We ran r2SCAN on intermetallic Ni3Ga (space group I4/mmm) (+1.5% strain along the [110] axis, no transverse cell relaxation) (remark: doubtful: the average over energy may be far from the value at the Fermi level itself, and can even change the other way) and found that its D(E) averaged from about 0.2 eV below to about 0.2 eV above EF is 1.333 states/eV per atom.

When C6H6AlIO2 (space group P-1) is calculated with HSE06+D3, the volume is 12.4 Å³ per atom.

When ordered PbZnS1.5Se0.5 (space group R3m) is calculated with MACE-MPA-0+D3(BJ) (machine-learned potential), the volume is 21.1 Å³ per atom.

We ran SevenNet-0+D3(BJ) (machine-learned potential) on sodium strontium beryllium fluoride (Na2SrBe2F8) (space group R-3m) and found that its minimum optical phonon frequency ω_min at the Γ point (imaginary modes negative) is -86.58 1/cm.

When Si2H2Cl4 (space group P21/c) (at a pressure of 4 GPa) is calculated with HSE06+D3, the volume is 18.7 Å³ per atom.

We ran SevenNet-l3i5 (machine-learned potential) on Ta5CoRu5Pt (space group Imm2) and found that its minimum optical phonon frequency ω_min at the Γ point (imaginary modes negative) is 39.32 1/cm.

We ran SevenNet-0 (machine-learned potential) on ordered SnS0.75Te0.25 (space group Amm2) and found that its volume is 28.0 Å³ per atom.

We ran HSE06 on RbKNaBi (space group P63mc) and found that its strong-absorption onset (α = 10 μm⁻¹) is 1.780 eV, its reflectance at 589 nm is 37.97 %, its real part of the complex refractive index at 589 nm is 3.401, its imaginary part of the refractive index at 589 nm is 1.600, its real part of the complex refractive index at 193 nm is 0.778 and its imaginary part of the refractive index at 193 nm is 0.813.

When Fe (space group Fm-3m) is calculated with MACE-MPA-0 (machine-learned potential), the Hill-averaged shear modulus GH is 75.62 GPa, the Hill-averaged Young's modulus is 162.4 GPa, the c11 is 113.9 GPa, the c12 is 38.35 GPa, the c44 is 120.0 GPa and the ν (Hill average) is 0.074. Experimentally, Fe (bcc, Im-3m) has a shear modulus of 81.6 GPa, a Young's modulus of 200 GPa (average) and a Poisson's ratio of 0.291.

When Na2LaYSe4 (space group P2/m) is calculated with r2SCAN0, the calculated band gap Eg is 3.73 eV.

When V2MoS4Se2 (space group P3m1) is calculated with rev-vdW-DF2, the D(E) averaged from about 0.2 eV below to about 0.2 eV above EF is 0.489 states/eV per atom, the spin polarization around the Fermi energy is -38.01 % and the largest single-site spin moment (m_max) is 0.726 Bohr magnetons.

We ran LDA on SnSi5C2 (space group Pmm2) and found that its D(E) averaged from about 0.2 eV below to about 0.2 eV above EF is 0.285 states/eV per atom.

When intermetallic CoAu2In (space group Pmmm) is calculated with HSE06, the D(E) averaged from about 0.4 eV below to about 0.4 eV above EF is 0.272 states/eV per atom and the largest single-site spin moment (m_max) is 1.971 Bohr magnetons.

When FeI4 (space group I-42m) is calculated with HSE06+D3(BJ) (remark: doubtful: it relaxed to a cell whose proportions differ from the given one's by over 8%), the magnetic moment per atom is 0.80 μB/atom.

We ran r2SCAN on H-type lanthanum disilicate (space group P-1) (+1.6% axial strain in the [010] direction) and found that its a-axis length is 6.806 Å, its cell parameter along the b axis is 6.984 Å, its c-axis lattice parameter is 12.48 Å, its density ρ is 5.034 g/cm3, its mean NN distance is 1.765 Å and its shortest O–neighbor distance in the first coordination shell is 1.600 Å. As measured, La2Si2O7 (P-1) has a = 6.811, b = 6.866, c = 12.502 Å (single crystal, single-crystal diffraction, on the paper's own axes). As measured, unstrained La2Si2O7 (type G (pseudo-orthorhombic, P21/n), P21/c) has a density of 4.61 g/cm³ (powder, 293 K, pycnometer).

When indium gallium aluminum antimonide (InGaAlSb3) (space group I4mm) is calculated with r2SCAN, the volume is 27.2 Å³ per atom.